Formula	Space group	Theory	Remark	Result	experiment
tetragonal KLi2NaSe2	P4mm	PET-MAD-S 1.6 (machine-learned potential)	-	C44 11.76 GPa; Poisson's ratio from the Hill-averaged bulk and shear moduli 0.283; polycrystalline longitudinal sound velocity 3.871 km/s; polycrystalline shear wave velocity 2.130 km/s; elastic Debye temperature θD 250.2 K	-
trigonal C4Hf2SiTi	P3m1	MACE-MPA-0+D3(BJ) (machine-learned potential)	doubtful: it relaxed to a cell whose proportions differ from the given one's by over 8%	C44 45.73 GPa; Poisson's ratio from the Hill-averaged bulk and shear moduli 0.433; polycrystalline longitudinal sound velocity 4.925 km/s; polycrystalline shear wave velocity 1.692 km/s; elastic Debye temperature θD 241.7 K	-
NiCuIn4	P4/mmm	SevenNet-0 (machine-learned potential)	-	C44 17.98 GPa; Poisson's ratio from the Hill-averaged bulk and shear moduli 0.384; polycrystalline longitudinal sound velocity 3.509 km/s; polycrystalline shear wave velocity 1.522 km/s; elastic Debye temperature θD 186.0 K	-
tetragonal CaCu2PSi	I4mm	PET-OMat-S (machine-learned potential)	-	C44 68.86 GPa; Poisson's ratio from the Hill-averaged bulk and shear moduli 0.243; polycrystalline longitudinal sound velocity 5.960 km/s; polycrystalline shear wave velocity 3.474 km/s; elastic Debye temperature θD 456.5 K	-
In2CO	I-42d	SevenNet-0 (machine-learned potential)	-	C44 44.58 GPa; Poisson's ratio from the Hill-averaged bulk and shear moduli 0.354	-
rhombohedral CLaSSc	R3m	DFT (PBEsol)	-	C44 65.51 GPa; Poisson's ratio from the Hill-averaged bulk and shear moduli 0.299; polycrystalline longitudinal sound velocity 5.733 km/s; polycrystalline shear wave velocity 3.070 km/s; elastic Debye temperature θD 385.9 K	-
Zn4S2SeTe	I-4	PET-MAD-S 1.6 (machine-learned potential)	-	C44 41.25 GPa; Poisson's ratio from the Hill-averaged bulk and shear moduli 0.293; polycrystalline longitudinal sound velocity 4.564 km/s; polycrystalline shear wave velocity 2.470 km/s; elastic Debye temperature θD 291.2 K	-
YVO4	I41/amd	DFT (PBEsol)	-	C44 45.87 GPa; Poisson's ratio from the Hill-averaged bulk and shear moduli 0.337; polycrystalline longitudinal sound velocity 6.927 km/s; polycrystalline shear wave velocity 3.438 km/s; elastic Debye temperature θD 486.6 K	C44 48.3 GPa; YVO4 (I41/amd): Poisson's ratio 0.33 (single crystal, Nd-doped)
trigonal Cd5S4Se2Zn	P3m1	Stillinger-Weber (force field)	-	C44 33.42 GPa; Poisson's ratio from the Hill-averaged bulk and shear moduli 0.259; polycrystalline longitudinal sound velocity 4.726 km/s; polycrystalline shear wave velocity 2.695 km/s; elastic Debye temperature θD 305.9 K	-
IrNi2InB	P4/mmm	PET-OMat-S (machine-learned potential)	-	C44 31.89 GPa; Poisson's ratio from the Hill-averaged bulk and shear moduli 0.358; polycrystalline longitudinal sound velocity 4.874 km/s; polycrystalline shear wave velocity 2.289 km/s; elastic Debye temperature θD 326.9 K	-
trigonal Co2MnSc2Sn	P-3m1	MACE-MPA-0 (machine-learned potential)	-	C44 45.35 GPa; Poisson's ratio from the Hill-averaged bulk and shear moduli 0.248; polycrystalline longitudinal sound velocity 4.954 km/s; polycrystalline shear wave velocity 2.869 km/s; elastic Debye temperature θD 379.5 K	-
rhombohedral Cl2IRb	R-3m	PET-OMat-S (machine-learned potential)	-	C44 3.96 GPa; Poisson's ratio from the Hill-averaged bulk and shear moduli 0.421; polycrystalline longitudinal sound velocity 1.880 km/s; polycrystalline shear wave velocity 0.693 km/s; elastic Debye temperature θD 70.67 K	-
GaAl3N2P2	P3m1	PET-OMat-S (machine-learned potential)	-	C44 46.46 GPa; Poisson's ratio from the Hill-averaged bulk and shear moduli 0.287; empirically estimated Vickers hardness 7.838 GPa; polycrystalline longitudinal sound velocity 7.371 km/s; polycrystalline shear wave velocity 4.031 km/s; elastic Debye temperature θD 535.2 K	-
tetragonal CsLi2RbTe2	P4mm	PET-OMat-S (machine-learned potential)	-	C44 7.08 GPa; Poisson's ratio from the Hill-averaged bulk and shear moduli 0.256; polycrystalline longitudinal sound velocity 2.702 km/s; polycrystalline shear wave velocity 1.548 km/s; elastic Debye temperature θD 157.0 K	-
trigonal C6NbTi5	P-3m1	PET-MAD-S 1.6 (machine-learned potential)	-	C44 188.3 GPa; Poisson's ratio from the Hill-averaged bulk and shear moduli 0.210; polycrystalline longitudinal sound velocity 9.480 km/s; polycrystalline shear wave velocity 5.744 km/s; elastic Debye temperature θD 865.3 K	-
trigonal Al3As4Ga3N2	P3m1	DFT (PBEsol)	-	C44 35.19 GPa; Poisson's ratio from the Hill-averaged bulk and shear moduli 0.330; empirically estimated Vickers hardness 4.777 GPa; polycrystalline longitudinal sound velocity 5.226 km/s; polycrystalline shear wave velocity 2.630 km/s; elastic Debye temperature θD 330.9 K	-
rhombohedral InSiTe3	R-3	HSE06+D3(BJ)	-	C44 12.96 GPa; largest normal-mode wavenumber at the simulation cell's Brillouin-zone center 506.2 1/cm; Poisson's ratio from the Hill-averaged bulk and shear moduli 0.254	-
tetragonal NaO4PPt	I4/mcm	DFT (PBEsol)	-	C44 15.58 GPa; largest normal-mode wavenumber at the simulation cell's Brillouin-zone center 1048 1/cm; Poisson's ratio from the Hill-averaged bulk and shear moduli 0.256; polycrystalline longitudinal sound velocity 3.735 km/s; polycrystalline shear wave velocity 2.139 km/s; elastic Debye temperature θD 288.1 K	-
hexagonal BaGa2Pt3	P6/mmm	PET-OMat-S (machine-learned potential)	-	C44 45.72 GPa; Poisson's ratio from the Hill-averaged bulk and shear moduli 0.310; polycrystalline longitudinal sound velocity 3.781 km/s; polycrystalline shear wave velocity 1.983 km/s; elastic Debye temperature θD 244.4 K	-
cubic H6InRb3	Fm-3m	DFT (PBEsol)	-	C44 0.74 GPa; Poisson's ratio from the Hill-averaged bulk and shear moduli 0.411	-
tetragonal MoSbZn	I4mm	PET-OMAD-S (machine-learned potential)	-	C44 96.64 GPa; Poisson's ratio from the Hill-averaged bulk and shear moduli 0.264; polycrystalline longitudinal sound velocity 5.156 km/s; polycrystalline shear wave velocity 2.919 km/s; elastic Debye temperature θD 378.0 K	-
tetragonal Cs3H4KPt2	P-4m2	PET-OMAD-S (machine-learned potential)	-	C44 0.32 GPa; Poisson's ratio from the Hill-averaged bulk and shear moduli 0.392	-
trigonal MgO2S6Zn7	P3m1	SevenNet-l3i5 (machine-learned potential)	-	C44 24.96 GPa; largest normal-mode wavenumber at the simulation cell's Brillouin-zone center 491.9 1/cm; mixing energy relative to MgZn7O8 and MgZn7S8 in the P3m1 structure 57.28 meV atom⁻¹; Poisson's ratio from the Hill-averaged bulk and shear moduli 0.335; polycrystalline longitudinal sound velocity 5.319 km/s; polycrystalline shear wave velocity 2.647 km/s	-
tetragonal Al5In2Sb7	I-4m2	PET-OMat-S+D3(BJ) (machine-learned potential)	-	C44 33.20 GPa; Poisson's ratio from the Hill-averaged bulk and shear moduli 0.287; empirically estimated Vickers hardness 3.727 GPa; polycrystalline longitudinal sound velocity 4.192 km/s; polycrystalline shear wave velocity 2.291 km/s; elastic Debye temperature θD 242.9 K	-
tetragonal GaKSe2	I-42d	DFT (PBEsol)	-	C44 13.37 GPa	-
Hf2MoPd	Fm-3m	DFT (LDA)	-	C44 76.80 GPa; Poisson's ratio from the Hill-averaged bulk and shear moduli 0.316; polycrystalline longitudinal sound velocity 4.657 km/s; polycrystalline shear wave velocity 2.418 km/s; elastic Debye temperature θD 313.6 K	-
CaPd2Sn	R-3m	PET-OMat-S (machine-learned potential)	-	C44 20.56 GPa; Poisson's ratio from the Hill-averaged bulk and shear moduli 0.270; polycrystalline longitudinal sound velocity 3.678 km/s; polycrystalline shear wave velocity 2.066 km/s; elastic Debye temperature θD 246.0 K	-
rhombohedral AsNaSe2	R3m	PET-OMAD-S (machine-learned potential)	-	C44 13.04 GPa; Poisson's ratio from the Hill-averaged bulk and shear moduli 0.301; polycrystalline longitudinal sound velocity 3.850 km/s; polycrystalline shear wave velocity 2.055 km/s; elastic Debye temperature θD 240.2 K	-
tetragonal GeHfO4	P-42_1m	PET-OMAD-S (machine-learned potential)	-	C44 114.1 GPa; Poisson's ratio from the Hill-averaged bulk and shear moduli 0.281; polycrystalline longitudinal sound velocity 6.733 km/s; polycrystalline shear wave velocity 3.715 km/s; elastic Debye temperature θD 556.3 K	-
tetragonal Be2CdPbSe4	I-4	HISS	-	C44 17.49 GPa	-
rhombohedral Ga3O8ScZn2	R-3m	SevenNet-0 (machine-learned potential)	-	C44 53.71 GPa; Poisson's ratio from the Hill-averaged bulk and shear moduli 0.326; polycrystalline longitudinal sound velocity 6.606 km/s; polycrystalline shear wave velocity 3.358 km/s; elastic Debye temperature θD 501.1 K	-
rhombohedral Cu3PtTa2	R-3m	PET-MAD-S 1.6 (machine-learned potential)	-	C44 97.67 GPa; Poisson's ratio from the Hill-averaged bulk and shear moduli 0.310; polycrystalline longitudinal sound velocity 4.720 km/s; polycrystalline shear wave velocity 2.476 km/s; elastic Debye temperature θD 340.8 K	-